Calculated properties

AlCr2F9 in Cmcm / DFT-r2SCAN / net spin moment 0.00 Bohr magnetons per atom
Ba4Cr6MoO16 in Fmm2 / DFT-r2SCAN / net spin moment 0.00 Bohr magnetons per atom
GaMn3 in Pm-3n / WC (remark: not the ground state; doubtful) / net spin moment 0.32 Bohr magnetons per atom [experiment: GaMn3 (D0_22, I4/mmm): saturation moment per atom = 0.1 μB]
SbVAs2Cl2 in P3m1 / DFT (LDA) / net spin moment 0.11 Bohr magnetons per atom
CoI2 in P-3m1 / DFT-HSE06 (remark: doubtful: the run may have ended in a false, metastable or unconverged electronic or spin state) / net spin moment 0.33 Bohr magnetons per atom
Mg2Co3Fe3C2 in P4mm, keeping the Fe3Co3Zn2C2 lattice / DFT-PBE / net spin moment 0.49 Bohr magnetons per atom
TaRuBa2O6 in Fm-3m / DFT-PBEsol / net spin moment 0.10 Bohr magnetons per atom
PdCrOSe in Cm, applied [010]–[100] shear of +3.38% / LAK / net spin moment 0.00 Bohr magnetons per atom
V2O2Se in I4_1md, under 3 GPa / rSCAN / net spin moment 0.63 Bohr magnetons per atom
CoCdSeTe in Cm, keeping the CdMnSeTe lattice / DFT-PBE / net spin moment 0.00 Bohr magnetons per atom
Mn2ZnTe4 in Fd-3m, (110) biaxial strain, ε = +0.8% / DFT-PBE / net spin moment 1.12 Bohr magnetons per atom
FePS3 in C2/m / DFT-HSE06 (remark: not the ground state) / net spin moment 0.00 Bohr magnetons per atom
NiInF4 in Pbcn / DFT-r2SCAN / net spin moment 0.00 Bohr magnetons per atom
EuSrS2 in P4/mmm / DFT-PBE / net spin moment 1.75 Bohr magnetons per atom
Bi2RuFeO6 in R3, +1% biaxial strain in the (0001) plane / DFT-PBE / net spin moment 0.60 Bohr magnetons per atom
FeCuCl4 in Cmmm / AM05 (remark: doubtful: it relaxed to a cell whose proportions differ from the given one's by over 8%) / net spin moment 0.73 Bohr magnetons per atom
TiBrCl in Imma / LAK / net spin moment 0.67 Bohr magnetons per atom
Cr2O3 in R-3c, -3% biaxial strain in the (0001) plane, other dimensions held / DFT-PBEsol / net spin moment 0.00 Bohr magnetons per atom
BiFeCaPbO6 in F-43m / vdW-DF-cx / net spin moment 0.29 Bohr magnetons per atom
Pb2TiTaO6 in P4/mmm / PW91 / net spin moment 0.03 Bohr magnetons per atom
WMnB8 in P2/m / DFT-PBEsol / net spin moment 0.06 Bohr magnetons per atom
Ni / DFT (LDA) / net spin moment 0.60 Bohr magnetons per atom [experiment: saturation moment per atom = 0.62 μB (fcc)]
L10 FeNi in P4/mmm, applied [110]–[001] shear of +5.4% / DFT-PBEsol / net spin moment 1.57 Bohr magnetons per atom [experiment: unstrained FeNi (alloy, Fm-3m): saturation moment per atom = 1.64 μB (magnetic induction)]
ReFeAs in P-62m, at 10 GPa / DFT-r2SCAN / net spin moment 0.30 Bohr magnetons per atom
half-Heusler BiPtGd / DFT-PBE / net spin moment 2.33 Bohr magnetons per atom [experiment: saturation moment per atom = 2.167 μB (single crystal, in a saturating field, 1.4 K, high-field magnetisation)]
stannite-type FeCu2GeSe4, keeping the Cu2FeSnSe4 lattice / DFT-HSE06 / net spin moment 0.00 Bohr magnetons per atom
Ni2Hf in Fd-3m, keeping the HfZn2 lattice / DFT-PBEsol / net spin moment 0.00 Bohr magnetons per atom
FeCrI4 in Cm / rev-vdW-DF2 / net spin moment 1.30 Bohr magnetons per atom
Ni8PtCoFe2 in Amm2, uniaxial strain ∥ [001]: -2.4% / DFT-PBEsol / net spin moment 1.02 Bohr magnetons per atom
Al4Cu3Ti7 in P4mm / DFT-PBEsol / net spin moment 0.00 Bohr magnetons per atom
Mn2Y2S7 in Fd-3m / DFT-r2SCAN / net spin moment 0.55 Bohr magnetons per atom
B2 MnPt in Pm-3m / DFT-PBE (remark: not the ground state) / net spin moment 2.24 Bohr magnetons per atom